We ran LC-ωPBE on orthorhombic tantalum(V) nitride (Cmcm, #63) (using the r²SCAN-relaxed structure) and found that its theoretical energy band gap is 7.14 eV. When orthorhombic gadolinium orthoferrite (Pnma, #62) is calculated with HSEsol, the theoretical energy band gap is 3.53 eV. Experiment gives GdFeO3 (Pnma) a band gap of 2.21 eV (powder, UV-vis absorption). When galena (lead sulfide) is calculated with B3LYP, the theoretical energy band gap is 1.52 eV. Experiment gives PbS (Fm-3m) a band gap of 0.41 eV (bulk). We ran HSE06+D3 on Bi4Ge3O12 (I-43d) and found that its theoretical energy band gap is 5.03 eV. As measured, Bi4Ge3O12 (I-43d) has a band gap of 4.1 eV (eulytite, 298 K, approximate value). When monoclinic thallium gallium diselenide (C2/c, #15) is calculated with AM05 (remark: it relaxed far from the starting structure), the theoretical energy band gap is 1.34 eV. Measurements on it find a band gap of 1.95 eV (monoclinic, indirect). When cubic diamond (carbon) is calculated with B3LYP, the theoretical energy band gap is 5.98 eV. Experimentally, it has a band gap of 5.47 eV (diamond, 300 K). We ran evGW0 on defect chalcopyrite mercury gallium selenide (I-4, #82) (r2SCAN+rVV10 optimized structure) and found that its theoretical energy band gap is 2.24 eV. Measurements on it find a band gap of 1.8 eV (powder, 295 K, diffuse reflectance). We ran r2SCANh on CsSbSe2 (P21/c) (on the r2SCAN+rVV10 structure) and found that its theoretical energy band gap is 2.03 eV.